First-principles data

| formula | space group | case | theory | remark | result | experimental value |
|---|---|---|---|---|---|---|
| EuGa₂Se₄ | #70 | on the r2SCAN+rVV10 structure | CAM-B3LYP | - | calculated direct band gap 5.02 eV | - |
| Co₂SiO₄ (cobalt orthosilicate) | #62 | - | BLYP | in its own antiferromagnetic order | net magnetization 0.00 μB/atom | - |
| Cs₂HfF₆ (cesium hexafluorohafnate) | #164 | - | vdW-DF-cx | without LO-TO splitting | ω_max(Γ) 577 1/cm | - |
| β-silver molybdate | - | - | PBE+D3 | D3 may have made this false | calculated direct band gap 1.95 eV | optical gap 3.38 eV (the highest of five samples, the lowest being 3.30 eV, at an unstated temperature, by diffuse reflectance, on a powder) |
| Cs₄Ge(P₂Se₆)₂ | #29 | - | LDA | - | enthalpy of formation -0.56 eV atom⁻¹ | - |
| demicheleite-(Cl) (bismuth sulfochloride) | - | - | PBE+D3 | - | calculated direct band gap 1.89 eV | band gap 1.89 eV (SbSI type) |
| gamma-tungsten trioxide | - | - | B3LYP | - | enthalpy of formation -2.35 eV atom⁻¹ | formation enthalpy -201.45 kcal/mol (298 K, yellow form) |
| L10 PtHg | - | - | LDA | - | a-axis lattice constant 2.952 Å; c-axis length 3.841 Å | a = 2.971, c = 3.825 Å (diffraction) |